TiVSi4 (space group Amm2) was studied in PET-OMAD-S (machine-learned potential), where its GH equals 90.89 GPa and its Young's modulus (Voigt–Reuss–Hill average) equals 225.5 GPa.
ZrGeO4 (space group P21/c) was studied in MACE-MPA-0 (machine-learned potential), where its GH equals 103.2 GPa, its Young's modulus (Voigt–Reuss–Hill average) equals 265.8 GPa, its max. Γ phonon freq. (computed cell) equals 739.8 cm^-1, its Poisson's ratio (Hill) equals 0.287, its vL (polycrystal) equals 7.603 km/s and its S-wave velocity of the polycrystalline material equals 4.155 km/s.
Within MACE-MPA-0+D3(BJ) (machine-learned potential), In3Ga3As2Sb4 (space group Cm) is found to have a GH of 21.23 GPa and a Young's modulus (Voigt–Reuss–Hill average) of 55.89 GPa.
L10 CuNi was studied in DFT (PBEsol), where its GH equals 73.93 GPa, its Young's modulus (Voigt–Reuss–Hill average) equals 197.5 GPa, its mixing energy relative to Ni and Cu in the Fm-3m structure equals 49.17 meV per atom, its Poisson's ratio (Hill) equals 0.336, its vL (polycrystal) equals 5.632 km/s and its S-wave velocity of the polycrystalline material equals 2.802 km/s. In experiments on Cu0.5Ni0.5 (alloy, Fm-3m), the Young's modulus is 200 GPa (film, homogeneous annealed foil, (111) texture, in-plane, microtensile test).
ilmenite-type ZnSiO3 (space group R-3) was studied in DFT (PBE), where its GH equals 59.23 GPa, its Young's modulus (Voigt–Reuss–Hill average) equals 160.2 GPa, its elastic modulus C11 equals 400.0 GPa, its elastic modulus C12 equals 146.6 GPa, its elastic modulus C13 equals 77.41 GPa and its elastic modulus C33 equals 274.7 GPa.
Within DFT (LDA), perovskite BaSnO3 is found to have a GH of 104.2 GPa, a Young's modulus (Voigt–Reuss–Hill average) of 259.0 GPa, an elastic modulus C11 of 314.1 GPa, an elastic modulus C12 of 94.23 GPa, an elastic modulus C44 of 100.6 GPa and a Poisson's ratio (Hill) of 0.242. In experiments on BaSnO3 (Pm-3m), the shear modulus is 99.9 GPa (polycrystal, 95% dense, ultrasonic pulse-echo), the Young's modulus is 244 GPa (powder, ultrasonic pulse-echo) and the Poisson's ratio is 0.22 (cubic, ceramic, 298 K, about 95% dense, derived from measured E and G).
Nb2AsP (space group Imm2) was studied in PET-OMAD-S (machine-learned potential), where its GH equals 84.83 GPa, its Young's modulus (Voigt–Reuss–Hill average) equals 217.6 GPa, its Poisson's ratio (Hill) equals 0.282, its vL (polycrystal) equals 6.154 km/s, its S-wave velocity of the polycrystalline material equals 3.388 km/s and its θD from elastic constants equals 442.6 K.
Bi2InSbTe6 (space group Pm) was studied in MACE-MPA-0+D3(BJ) (machine-learned potential), where its GH equals 15.35 GPa, its Young's modulus (Voigt–Reuss–Hill average) equals 40.23 GPa and its Poisson's ratio (Hill) equals 0.310.
Al2PAs (space group C2) was studied in PET-MAD-S 1.6 (machine-learned potential), where its GH equals 43.54 GPa and its Young's modulus (Voigt–Reuss–Hill average) equals 108.8 GPa.
Within GFN1-xTB (tight binding), AlIn2GaN4 (space group Pm) is found to have a GH of 35.51 GPa, a Young's modulus (Voigt–Reuss–Hill average) of 93.46 GPa, a Poisson's ratio (Hill) of 0.316, a calculated Vickers hardness (empirical relation) of 5.362 GPa, a vL (polycrystal) of 4.980 km/s and a S-wave velocity of the polycrystalline material of 2.583 km/s.
Within PET-OMat-S (machine-learned potential), zinc-blende CdTe is found to have a GH of 12.80 GPa, a Young's modulus (Voigt–Reuss–Hill average) of 34.14 GPa, an elastic modulus C11 of 44.24 GPa, an elastic modulus C12 of 29.26 GPa, an elastic modulus C44 of 18.32 GPa and a Poisson's ratio (Hill) of 0.334. In the lab, CdTe (F-43m) shows a shear modulus of 13.9 GPa (polycrystal), a Young's modulus of 36.52 GPa (cubic), a C11 of 53.3 GPa (single crystal, 293 K, ultrasonic), a C12 of 36.5 GPa (single crystal, 293 K, ultrasonic), a C44 of 20.4 GPa (cubic) and a Poisson's ratio of 0.41 (zincblende).
Within rigid-ion Morse (force field), Al4GeO8 (space group C2/m) is found to have a GH of 97.64 GPa, a Young's modulus (Voigt–Reuss–Hill average) of 252.1 GPa, a Poisson's ratio (Hill) of 0.291, a vL (polycrystal) of 8.968 km/s, a S-wave velocity of the polycrystalline material of 4.870 km/s and a θD from elastic constants of 761.8 K.
InGaN2 (space group Pmn21) was studied in CHGNet 0.3.0 (machine-learned potential), where its GH equals 43.08 GPa, its Young's modulus (Voigt–Reuss–Hill average) equals 116.8 GPa, its Poisson's ratio (Hill) equals 0.356, its calculated Vickers hardness (empirical relation) equals 6.505 GPa, its vL (polycrystal) equals 5.466 km/s and its S-wave velocity of the polycrystalline material equals 2.585 km/s.
Within MACE-MPA-0 (machine-learned potential), MnFeTe2 (space group P-3m1) is found to have a GH of 31.10 GPa, a Young's modulus (Voigt–Reuss–Hill average) of 75.71 GPa, an elastic modulus C11 of 84.31 GPa, an elastic modulus C12 of 23.17 GPa, an elastic modulus C13 of 29.07 GPa and an elastic modulus C33 of 70.65 GPa.
PtNi3Ge2Si2 (space group Amm2) was studied in PET-OMat-S (machine-learned potential), where its GH equals 50.35 GPa, its Young's modulus (Voigt–Reuss–Hill average) equals 135.9 GPa and its Poisson's ratio (Hill) equals 0.350.
Si5Ge3Sn2 (space group R3m) was studied in PET-OMat-S (machine-learned potential), where its GH equals 39.49 GPa, its Young's modulus (Voigt–Reuss–Hill average) equals 97.61 GPa, its elastic modulus C11 equals 118.0 GPa, its elastic modulus C12 equals 33.05 GPa, its elastic modulus C13 equals 30.47 GPa and its elastic modulus C33 equals 130.7 GPa.
Ni2GeSi (space group Pmc21) was studied in SevenNet-l3i5 (machine-learned potential), where its GH equals 49.49 GPa and its Young's modulus (Voigt–Reuss–Hill average) equals 134.9 GPa.
CdPSe3 (space group R-3) was studied in r²SCAN+D3(BJ), where its GH equals 16.34 GPa, its Young's modulus (Voigt–Reuss–Hill average) equals 41.04 GPa, its elastic modulus C11 equals 86.06 GPa, its elastic modulus C12 equals 30.53 GPa, its elastic modulus C13 equals 8.90 GPa and its elastic modulus C33 equals 28.64 GPa.
Within DFT (PBE), NaSbSSe (space group R3m) is found to have a GH of 23.08 GPa, a Young's modulus (Voigt–Reuss–Hill average) of 57.93 GPa, an elastic modulus C11 of 81.71 GPa, an elastic modulus C12 of 24.69 GPa and an elastic modulus C13 of 22.89 GPa.
Ba6SiGeO10 (space group I-42m) was studied in SevenNet-l3i5 (machine-learned potential), where its GH equals 33.85 GPa, its Young's modulus (Voigt–Reuss–Hill average) equals 87.15 GPa, its max. Γ phonon freq. (computed cell) equals 831.5 cm^-1, its mixing energy relative to Ba3SiO5 and Ba3GeO5 in the I4/mcm structure equals 2.792 meV per atom, its Poisson's ratio (Hill) equals 0.287 and its vL (polycrystal) equals 4.482 km/s.
Within PET-OMAD-S (machine-learned potential), InGaAl4P4As2 (space group C2) is found to have a GH of 37.78 GPa, a Young's modulus (Voigt–Reuss–Hill average) of 96.93 GPa, a max. Γ phonon freq. (computed cell) of 417.8 cm^-1, a mixing energy relative to GaAl2P2As and InAl2P2As in the Imm2 structure of 0.994 meV per atom, a Poisson's ratio (Hill) of 0.283 and a calculated Vickers hardness (empirical relation) of 5.705 GPa.
Within r²SCAN+D3(BJ), WMoSeS3 (space group P3m1) is found to have a GH of 41.62 GPa, a Young's modulus (Voigt–Reuss–Hill average) of 101.1 GPa, a mixing energy relative to WMoSe4 and WMoS4 in the P-6m2 structure of -0.774 meV per atom and a Poisson's ratio (Hill) of 0.214.
Within SevenNet-l3i5 (machine-learned potential), inverse perovskite Sc3InC is found to have a GH of 53.77 GPa, a Young's modulus (Voigt–Reuss–Hill average) of 134.0 GPa, an elastic modulus C11 of 181.5 GPa, an elastic modulus C12 of 41.04 GPa and an elastic modulus C44 of 44.94 GPa.
Within MACE-MPA-0 (machine-learned potential), alpha-cristobalite SiO2 (space group P41212) is found to have a GH of 40.33 GPa, a Young's modulus (Voigt–Reuss–Hill average) of 68.23 GPa, an elastic modulus C11 of 55.40 GPa, an elastic modulus C12 of 7.15 GPa, an elastic modulus C13 of -4.13 GPa and an elastic modulus C33 of 49.56 GPa. As measured, it has a shear modulus of 39.1 GPa (single crystal, Brillouin scattering), a Young's modulus of 65 GPa (low cristobalite, 296 K), a C11 of 59.4 GPa (single crystal, Brillouin scattering), a C12 of 3.8 GPa (single crystal, Brillouin scattering), a C13 of -4.4 GPa (Brillouin scattering) and a C33 of 42.4 GPa (Brillouin scattering).